DFT results

Compound & Space group & Method & Remark & Result & measured \\
\hline
RbCuO2 (rubidium copper oxide) & Cmcm, #63 & r2SCAN+rVV10 & - & atomic volume 18.9 A^3/atom & volume = 19.50 Å³/atom (diffraction) \\
CaSb4TeY4 & P63mc, #186 & DFT (r2SCAN) & - & ρ 5.47 g/cm³; energy relative to the most stable decomposition products 47 meV per atom; crystal binding energy relative to isolated atoms 4.56 eV atom⁻¹; DOS at EF 0.15 per eV per atom & - \\
CsLi2Ba4As3 (cesium lithium barium arsenide) & P-3m1, #164 & r2SCAN+rVV10 & the magnetic order is undecided & largest atom-resolved magnetic moment 0.12 μ_B; magnetisation μ0M 0.03 T; absolute DOS spin polarization at EF 44 % & - \\
Al4CRbScSe5Te & Cm, #8 & DFT (r2SCAN) & - & ρ 4.12 g/cm³; energy relative to the most stable decomposition products 40 meV per atom; crystal binding energy relative to isolated atoms 4.28 eV atom⁻¹ & - \\
MgAl2Se4 (magnesium aluminum selenide) & R-3m, #166 & optB86b-vdW & - & magnetization M 0.00 μ_B/atom & - \\
HfIrSi (hafnium iridium silicide) & Pnma, #62 & DFT (r2SCAN) & - & spin polarization P of the electric current (P < 0 for minority spin) 0.00 %; minimum plasma frequency over all directions 2.50 eV; largest principal plasma frequency 3.11 eV; ρ × λ 18.9 10⁻¹⁶ Ω m²; (ρλ)_min (best transport axis) 16.1 10⁻¹⁶ Ω m²; worst-axis ρλ product 23.8 10⁻¹⁶ Ω m² & - \\
Hg5Cd11P32 (mercury cadmium phosphide) & P1, #1 & r2SCANh & - & calculated direct band gap 1.10 eV; calculated SOC-corrected band gap 1.10 eV; ρ 4.80 g/cm³; energy relative to the most stable decomposition products 14 meV per atom & - \\
Zr3C2Sb & P63/mmc & DFT (r2SCAN) & - & atomic volume 16.3 A^3/atom & - \\
CsSn2Br5 (cesium tin bromide) & I4/mcm, #140 & HSE06 with spin-orbit coupling & - & minimum direct gap minus fundamental gap from HSE06 with spin-orbit coupling 0.17 eV; decrease in the HSE06 bandgap on including SOC 0.07 eV & - \\
WPF5 & P-1 & DFT (r2SCAN) & - & atomic volume 17.3 A^3/atom & - \\
(310) spinel LiO4Rh2 surface & - & DFT (r2SCAN) & - & surface energy γ 1.54 J/m^2 & - \\
YTaBe2Si2 (yttrium tantalum beryllium silicide) & P-3m1, #164 & DFT (r2SCAN) & - & ρ 6.44 g/cm³; energy relative to the most stable decomposition products 75 meV per atom; crystal binding energy relative to isolated atoms 5.37 eV atom⁻¹; DOS at EF 0.18 per eV per atom & - \\
LiCu3S2 (lithium copper sulfide) & Pn-3m, #224 & DD-r2SCANH with spin-orbit coupling & - & Eg^dir − Eg (DD-r2SCANH) 0.00 eV & - \\
AuSc18Ga5O36 (gold scandium gallium oxide) & P-3, #147 & hybrid DFT (HSE06) & - & magnetization M 0.03 μ_B/atom & - \\
AgF3SSr2 & P4/nmm, #129 & hybrid DFT (HSE06) & - & calculated direct band gap 2.50 eV; calculated SOC-corrected band gap 2.49 eV & - \\
SrBiSbO6 & P312 & the study of doping limits (r2SCAN, against HSE06's band edges) & - & p-type doping limit above the VBM 1.70 eV; upper limit of the Fermi level under n-type doping, measured down from the CBM -0.82 eV & - \\